{"compound": "hexagonal molybdenum tungsten sulfide (MoWS₄)", "space_group": "P6̄m2", "system": "Sb_Mo center, under -1% of biaxial strain in the (0001) plane, 1 in 4", "method": "DFT-LDA", "calculated occupied-unoccupied gap [eV]": 0.000}
{"compound": "trigonal HfSSe₃Sn", "space_group": "P3m1", "system": "Sb_Se center (site 1 of 3), 1 in 12", "method": "HSE", "calculated occupied-unoccupied gap [eV]": 0.000}
{"compound": "trigonal GaIn₃SSe₃", "space_group": "P3m1", "system": "Ga_Se× center (site 1 of 3), 32-atom cell", "method": "PBE+D3(BJ)", "remark": "doubtful: the moment doesn't fit the electron count, so bands are partly filled on this k-mesh", "calculated occupied-unoccupied gap [eV]": 0.000}
{"compound": "orthorhombic AsGaInP", "space_group": "Pmm2", "system": "Al_Ga center, under -1% of biaxial strain in the (100) plane ({100} on the underlying tetragonal axes), 1 in 8", "method": "DFT-LDA", "calculated occupied-unoccupied gap [eV]": 0.150}
{"compound": "monoclinic scandium aluminum indium nitride (Sc₄AlInN₆)", "space_group": "C2", "system": "Si_N center (site 1 of 3), 1 in 24", "method": "B3LYP", "calculated occupied-unoccupied gap [eV]": 1.179, "net magnetic moment of the simulation cell (spin only) [Bohr magnetons]": 1, "largest on-site spin moment [Bohr magnetons]": 0.203}
{"compound": "triclinic Ge₂SiSn", "space_group": "P1", "system": "V_Si× center (site 2 of 3), 24-atom cell", "method": "WC", "calculated occupied-unoccupied gap [eV]": 0.000}
{"compound": "hexagonal Al₂SSe", "space_group": "P6̄m2", "system": "Sn_Al center (next to 1 Al and 3 S), 1 in 16", "method": "PBE+D3(BJ)", "calculated occupied-unoccupied gap [eV]": 0.000}
{"compound": "PbSn3O8", "space_group": "Cmmm", "system": "neutral Sn vacancy (site 1 of 2), 24-atom cell", "method": "HSEsol", "calculated occupied-unoccupied gap [eV]": 0.569, "net magnetic moment of the simulation cell (spin only) [Bohr magnetons]": 4, "largest on-site spin moment [Bohr magnetons]": 0.708}
{"compound": "monoclinic MoSe₂Te₂W", "space_group": "Pm", "system": "Fe_Mo center, 1 in 4", "method": "rev-vdW-DF2", "calculated occupied-unoccupied gap [eV]": 0.106}
{"compound": "1T-HfSe2", "space_group": "P-3m1", "method": "DFT-LDA", "calculated occupied-unoccupied gap [eV]": 0.148, "calculated maximum bandgap in the neighbourhood of the Fermi energy [eV]": 0.201, "expt.": "band gap 1.1 eV"}
{"compound": "rhombohedral CHgOSn", "space_group": "R3m", "system": "V_Hg× center, 64-atom cell", "method": "GGA-PBEsol", "remark": "doubtful: the moment doesn't fit the electron count, so bands are partly filled on this k-mesh", "calculated occupied-unoccupied gap [eV]": 0.000}
{"compound": "trigonal Ge₃Si₃Sn₂", "space_group": "P3m1", "system": "In_Sn center (next to 1 Ge and 3 Si), 25% In", "method": "r2SCAN0", "calculated occupied-unoccupied gap [eV]": 0.000}
{"compound": "monoclinic lead tin sulfide (Pb₃Sn₂S₅)", "space_group": "C2/m", "system": "As_S center (site 2 of 3), 1 in 15", "method": "vdW-DF-cx", "calculated occupied-unoccupied gap [eV]": 0.000}
{"compound": "monoclinic Ag₂F₃N₃Nb₂", "space_group": "C2", "system": "Co_Ag center (next to 3 F and 2 N), 12.5% Co", "method": "r2SCANh", "calculated occupied-unoccupied gap [eV]": 0.837, "net magnetic moment of the simulation cell (spin only) [Bohr magnetons]": 2, "largest on-site spin moment [Bohr magnetons]": 1.952}
{"compound": "SnPt2S3Se3", "space_group": "P3m1", "system": "neutral Pt vacancy (next to 6 S), 36-atom cell", "method": "rev-vdW-DF2", "calculated occupied-unoccupied gap [eV]": 0.000}
{"compound": "rhombohedral indium aluminum arsenide (In₃Al₂As₅)", "space_group": "R3m", "system": "In_Al× center (site 1 of 2), 40-atom cell", "method": "GGA-PBEsol", "calculated occupied-unoccupied gap [eV]": 0.196}
{"compound": "Mo2SeTe3", "space_group": "P3m1", "system": "Bi substituting for Te (site 2 of 3), 16.7% Bi", "method": "DFT-LDA", "calculated occupied-unoccupied gap [eV]": 0.000}
{"compound": "tetragonal lead tin sulfide (Pb₃SnS₄)", "space_group": "P4/mmm", "method": "r²SCAN", "calculated occupied-unoccupied gap [eV]": 0.096}
{"compound": "trigonal GeIn₃SbSe₇", "space_group": "P3m1", "system": "Ge_In× center (site 2 of 3), 36-atom cell", "method": "rVV10", "calculated occupied-unoccupied gap [eV]": 0.000}
{"compound": "orthorhombic PdSSe", "space_group": "P2₁2₁2₁", "method": "r²SCAN", "calculated occupied-unoccupied gap [eV]": 0.161}
{"compound": "trigonal Mo₂S₇TeW₂", "space_group": "P3m1", "system": "N_S center (site 1 of 7), 1 in 21", "method": "rVV10", "calculated occupied-unoccupied gap [eV]": 0.000}
{"compound": "In8P3As5", "space_group": "Pm", "system": "neutral As vacancy (site 2 of 5), 32-atom cell", "method": "DFT-LDA", "calculated occupied-unoccupied gap [eV]": 0.000}
{"compound": "orthorhombic Ca₃OSi", "space_group": "Imma", "system": "N_O center, 25% N", "method": "DFT-LDA", "calculated occupied-unoccupied gap [eV]": 0.000}
{"compound": "trigonal SSe₃Sn₂", "space_group": "P3̄m1", "system": "Nb_Sn center (next to 6 Se), 8.33% Nb", "method": "r2SCAN+D3(BJ)", "calculated occupied-unoccupied gap [eV]": 0.000}